Computed values

ordered W0.5Mo0.5S2, two-dimensional structure, +2.25% biaxial strain in its plane
functional: Stillinger-Weber (force field)
remark: without LO-TO splitting
highest Γ-point phonon frequency: 498 cm-1

ordered HgS0.5Se0.5 [R3m], on the lattice of Cd2SSe
functional: DFT-PBEsol
remark: without LO-TO splitting
highest Γ-point phonon frequency: 254 cm-1

TiN (titanium mononitride)
functional: PBE+D3(BJ)-ATM
remark: without LO-TO splitting
highest Γ-point phonon frequency: 531 cm-1

Si3C5 [P-43m], -2.25% biaxial strain in the (001) plane, other dimensions held
functional: DFT-PBE
remark: without LO-TO splitting
highest Γ-point phonon frequency: 928 cm-1

ZnPdO2 [Pmna]
functional: SevenNet-0 (machine-learned potential)
remark: without LO-TO splitting
highest Γ-point phonon frequency: 547 cm-1

rutile titania
functional: DFT (LDA)
remark: without LO-TO splitting
highest Γ-point phonon frequency: 825 cm-1
measured: highest zone-centre phonon 826 cm⁻¹ (rutile, single crystal, B2g mode)

Cs2CaH2Cl2 [P4/mmm]
functional: SevenNet-l3i5+D3(BJ) (machine-learned potential)
remark: without LO-TO splitting
highest Γ-point phonon frequency: 740 cm-1

HfZrC2 [P4/mmm]
functional: DFT-PBEsol
remark: without LO-TO splitting
highest Γ-point phonon frequency: 562 cm-1

K2LiBiCl6 [P4/mmm]
functional: PET-OMat-S (machine-learned potential)
remark: without LO-TO splitting
highest Γ-point phonon frequency: 245 cm-1

CuAlO2 (copper(I) aluminate) [P4mm]
functional: AM05
remark: doubtful; without LO-TO splitting
highest Γ-point phonon frequency: 842 cm-1
measured: CuAlO2 (delafossite 3R, R-3m): highest zone-centre phonon 773 cm⁻¹ (powder, 300 K, Raman spectroscopy)

alpha-zirconium, -1.2% biaxial strain in the (0001) plane
functional: DFT-PBEsol
remark: without LO-TO splitting
highest Γ-point phonon frequency: 168 cm-1

SnGeSi2O8 [Cmmm]
functional: DFT-PBE
remark: without LO-TO splitting
highest Γ-point phonon frequency: 835 cm-1

D022-TiGa3
functional: DFT-PBEsol
remark: without LO-TO splitting
highest Γ-point phonon frequency: 277 cm-1

P (elemental phosphorus) [Cmce], +2.4% biaxial strain in the (010) plane, other dimensions held
functional: PBE+D4
remark: without LO-TO splitting
highest Γ-point phonon frequency: 444 cm-1
measured: unstrained P (orthorhombic A17 black phosphorus, Cmce): highest zone-centre phonon 467 cm⁻¹ (Raman)

ordered Cd0.5Hg0.5S [P4/mmm], on the lattice of MgHgS2
functional: PET-MAD-S 1.6 (machine-learned potential)
remark: without LO-TO splitting
highest Γ-point phonon frequency: 284 cm-1

PbSnTe2 [R-3m]
functional: DFT (LDA)
remark: without LO-TO splitting
highest Γ-point phonon frequency: 112 cm-1
measured: Pb0.5Sn0.5Te (alloy, cubic rocksalt, Fm-3m): highest zone-centre phonon 29.04 cm⁻¹ (5 K, inelastic neutron scattering)

Tl2SiBrI5 [I4mm], on the lattice of Cs2SiBrI5
functional: DFT-PBEsol
remark: without LO-TO splitting
highest Γ-point phonon frequency: 329 cm-1

TaW5N6 [P3m1]
functional: MACE-MPA-0 (machine-learned potential)
remark: without LO-TO splitting
highest Γ-point phonon frequency: 502 cm-1

TaPtS4 [P2/m]
functional: PBE+D3(BJ)
remark: without LO-TO splitting
highest Γ-point phonon frequency: 346 cm-1

TiWAs2 [Imm2], -1% biaxial strain in the (010) plane
functional: optB88-vdW
remark: without LO-TO splitting
highest Γ-point phonon frequency: 322 cm-1

rocksalt lanthanum monophosphide, +1.5% biaxial strain in the (001) plane
functional: DFT-PBEsol
remark: without LO-TO splitting
highest Γ-point phonon frequency: 186 cm-1

YScInN3 [Cm]
functional: PET-OMat-S (machine-learned potential)
remark: without LO-TO splitting
highest Γ-point phonon frequency: 585 cm-1

CoCl2 (cobalt dichloride), two-dimensional structure, +3.6% biaxial strain in its plane
functional: PET-OMat-S (machine-learned potential)
remark: without LO-TO splitting
highest Γ-point phonon frequency: 229 cm-1

rhombohedral double perovskite Ba2BiTaO6, -0.8% biaxial strain in the (0001) plane
functional: DFT-PBEsol
remark: without LO-TO splitting
highest Γ-point phonon frequency: 771 cm-1

NbC (niobium(IV) carbide) [Fm-3m], on the lattice of ZrC
functional: DFT-PBE
remark: without LO-TO splitting
highest Γ-point phonon frequency: 348 cm-1
measured: unstrained NbC (Fm-3m): zone-centre TO phonon 17 THz (zone-centre optical mode, TO and LO not distinguished)

AgAl [P-6m2]
functional: DFT-r2SCAN
remark: without LO-TO splitting
highest Γ-point phonon frequency: 260 cm-1

BaSnO2 [P4mm], on the lattice of PbSnO2
functional: rVV10
remark: without LO-TO splitting
highest Γ-point phonon frequency: 435 cm-1

Sr3ZrTi2O9 [P-3m1]
functional: WC
remark: without LO-TO splitting
highest Γ-point phonon frequency: 851 cm-1

ilmenite-type lithium metatantalate [R-3]
functional: DFT-PBE
remark: without LO-TO splitting
highest Γ-point phonon frequency: 768 cm-1

ThNi2 [Fd-3m]
functional: DFT-PBEsol
remark: without LO-TO splitting
highest Γ-point phonon frequency: 252 cm-1

ordered TiSe1.5S1.5, two-dimensional structure, on the lattice of Hf2Se3S3
functional: MACE-MPA-0 (machine-learned potential)
remark: doubtful; without LO-TO splitting
highest Γ-point phonon frequency: 503 cm-1

RuCuAl [F-43m]
functional: DFT-PBE
remark: without LO-TO splitting
highest Γ-point phonon frequency: 274 cm-1